{"formula": "hexagonal Ca3C18F2", "sg": "P-62m, #189", "xc": "r²SCAN+rVV10", "calculated energy gap [eV]": 0.0}
{"formula": "rhombohedral PtScO2", "sg": "R-3m, #166", "xc": "r²SCAN", "calculated energy gap [eV]": 0.0}
{"formula": "monoclinic Ag2CuVO4", "sg": "Cc, #9", "xc": "HSE", "calculated energy gap [eV]": 2.0}
{"formula": "tetragonal Sr2GeAs4", "sg": "I-42d, #122", "xc": "r²SCAN", "calculated energy gap [eV]": 0.4}
{"formula": "orthorhombic Li3VO4", "sg": "Pmn21, #31", "xc": "GW (G₀W₀@r²SCAN)", "calculated energy gap [eV]": 7.0, "lab value": "optical gap = 3.87 eV (single crystal, UV-visible transmission edge)"}
{"formula": "tetragonal Cu2GaAlTe4", "sg": "I-4, #82", "xc": "HSE", "calculated energy gap [eV]": 1.6, "lab value": "Cu2GaAlTe4 (alloy, I-42d): band gap = 1.42 eV (nanostructure)"}
{"formula": "orthorhombic CsLiAl3SbTe4", "sg": "Pmm2, #25", "xc": "optB86b-vdW", "calculated energy gap [eV]": 1.1}
{"formula": "tetragonal YbSn", "sg": "P4/mmm, #123", "xc": "GGA-PBEsol", "calculated energy gap [eV]": 0.0}
{"formula": "monoclinic Mg13TeS12", "sg": "C2/m, #12", "case": "start: r²SCAN", "xc": "GW (G₀W₀@r²SCAN)", "calculated energy gap [eV]": 2.8}
{"formula": "FeOCl-type TiOCl", "xc": "HSE", "calculated energy gap [eV]": 2.3, "lab value": "band gap = 1.8 eV (bulk)"}
{"formula": "rhombohedral InAl(BO3)2", "sg": "R32, #155", "xc": "DD-r²SCANH with spin-orbit coupling", "calculated energy gap [eV]": 7.3}
{"formula": "orthorhombic In2Si5N8", "sg": "Pmn21, #31", "xc": "r²SCAN", "calculated energy gap [eV]": 0.1}
{"formula": "triclinic Na3Ge3TaSi2O14", "sg": "P1, #1", "xc": "HSE", "calculated energy gap [eV]": 5.6}
{"formula": "trigonal MgPdTeO6", "sg": "P321, #150", "xc": "DD-RSH-CAM with spin-orbit coupling", "calculated energy gap [eV]": 3.8}
{"formula": "orthorhombic GaVI2Br", "sg": "Pnma, #62", "xc": "HSE", "calculated energy gap [eV]": 2.5}
{"formula": "Cs2TcO3F3", "sg": "P63mc", "xc": "r²SCAN", "calculated energy gap [eV]": 3.5}
{"formula": "orthorhombic CdBe3Se4", "sg": "Pmn21, #31", "xc": "r²SCAN+rVV10", "calculated energy gap [eV]": 3.1}
{"formula": "LiAl2SbTe2", "sg": "I-4m2", "xc": "r²SCAN+D4", "calculated energy gap [eV]": 1.7}
{"formula": "Na2VO3", "sg": "Cmc21", "xc": "HSE", "calculated energy gap [eV]": 2.9}
{"formula": "Co16Ir3", "sg": "P-3m1", "xc": "r²SCAN", "calculated energy gap [eV]": 0.0}
{"formula": "Sr3Mn2TiO9", "sg": "P-3m1", "xc": "HSE", "calculated energy gap [eV]": 2.8}
{"formula": "rhombohedral RbBa3TaO6", "sg": "R-3c, #167", "xc": "r²SCAN", "calculated energy gap [eV]": 4.0}
{"formula": "orthorhombic La3RhO7", "sg": "Cmcm, #63", "xc": "HSE", "calculated energy gap [eV]": 1.0}
{"formula": "tetragonal BaPr2Sc2O7", "sg": "P42/mnm, #136", "xc": "HSE", "remark": "4f levels left out", "calculated energy gap [eV]": 5.2}
{"formula": "Pb18PdZr5Ti12O54", "sg": "Pm", "xc": "HSE", "calculated energy gap [eV]": 2.4}
{"formula": "Cd2Zn2PSe2Br", "sg": "Pc", "xc": "HSE", "calculated energy gap [eV]": 2.1}
{"formula": "Rb2SiTe3", "sg": "C2/m", "xc": "r²SCAN+rVV10", "calculated energy gap [eV]": 1.1}
{"formula": "monoclinic NaLi2NbSi4O12", "sg": "P21, #4", "xc": "HSE", "calculated energy gap [eV]": 6.0}
{"formula": "hexagonal RbHf8Nb3N12", "sg": "P-6m2, #187", "xc": "r²SCAN", "calculated energy gap [eV]": 0.0}
{"formula": "KPrSe2", "sg": "R-3m", "xc": "HSE", "remark": "4f levels left out", "calculated energy gap [eV]": 2.6}
{"formula": "monoclinic Tl2YSb4O12Cl", "sg": "Cm, #8", "xc": "HSE", "calculated energy gap [eV]": 0.9}
{"formula": "orthorhombic NbO(PO4)", "sg": "P212121, #19", "xc": "HSE", "calculated energy gap [eV]": 4.3}